{"compound": "Zn3SeS2", "space_group": "Cc", "system": "temperature: 900, bands: hse06, carriers: holes, doping: 19", "method": "r2SCAN's bands fitted to HSE06's (without spin-orbit coupling)", "Eg (HSE06) of the input bands [eV]": 2.90}
{"compound": "L10 CrPt", "space_group": "P4/mmm", "method": "r2SCAN+rVV10", "ΔHf [eV/atom]": -0.5}
{"compound": "KTlGeS3", "space_group": "C2/m", "method": "r2SCAN+rVV10", "electron density-of-states effective mass [m_e]": 1.76, "hole density-of-states effective mass [m_e]": 2.74, "minimum CB to CB+1 separation ΔE_min around the CBM [eV]": 0.91, "m*e along the lightest axis [m_e]": 0.66, "largest principal value of the conduction-band effective mass tensor [m_e]": 3.10, "energy separation between the CBM and the opposite-spin conduction band edge [eV]": 0.00}
{"compound": "As3Bi4Se", "space_group": "#6", "method": "r2SCAN+rVV10", "ΔHf [eV/atom]": -0.1}
{"compound": "PPd5Zn2", "space_group": "#55", "method": "r²SCAN", "atomic volume [Å³/atom]": 14}
{"compound": "BeHg3Se4", "space_group": "#121", "method": "G0W0 with spin-orbit coupling", "theoretical electronic band gap [eV]": 0.7}
{"compound": "Ti2GeO6", "space_group": "P42/mnm", "method": "r²SCAN", "remark": "without LO-TO splitting", "highest optical phonon frequency at Γ [cm-1]": 815}
{"compound": "tetragonal palladium sulfide", "system": "gap: G0W0, wavelength: 365, period: 100, width: 30, height: 150", "method": "Meep, on r2SCAN with the gap of G0W0 from r2SCAN", "365 nm extinction ratio as a wire-grid polarizer [dB]": 34.5, "TM transmittance of the wire-grid polarizer at 365 nm [%]": 64}
{"compound": "wolframite InTaO4", "space_group": "P2/c", "method": "r2SCANh", "atomic volume [Å³/atom]": 12, "expt.": "volume 11.98 Å³/atom (diffraction)"}
{"compound": "Ag2MgS3SeSi", "space_group": "#8", "method": "HSE06", "theoretical electronic band gap [eV]": 2.3}
{"compound": "InGaSe3", "space_group": "P61", "method": "r2SCAN+rVV10", "atomic volume [Å³/atom]": 27}
{"compound": "In2TiO5 (indium titanate)", "space_group": "#62", "system": "temperature: 300, grain: 20, mass of: In, mass: 45.0", "method": "Boltzmann equation in r2SCAN, with In's mass set to 45", "average lattice thermal conductivity at 300 K for a grain size of 20 nm (BTE, r2SCAN, atomic mass of one element modified) [W m-1 K-1]": 3.18}